Computed values

Within DFT-PBE, ordered HgS0.2Te0.8 (space group I4/mmm, tetragonal) is found to have a volume of 27.9 Å³ per atom.
Sn3GeSi2 (space group Imm2, orthorhombic) was studied in PET-MAD-S 1.6 (machine-learned potential), where its volume equals 27.8 Å³ per atom.
ScAlO3 (space group R3c) was studied in DFT-PBEsol, where its volume equals 9.8 Å³ per atom. In the lab, ScAlO3 (Pnma) shows a volume of 9.30 Å³/atom (293 K, diffraction).
zinc-blende CdS (space group F-43m, cubic) (at a pressure of 2 GPa) was studied in PET-MAD-S 1.6 (machine-learned potential), where its volume equals 24.6 Å³ per atom. In the lab, CdS (F-43m) at ambient pressure shows a volume of 24.81 Å³/atom (diffraction).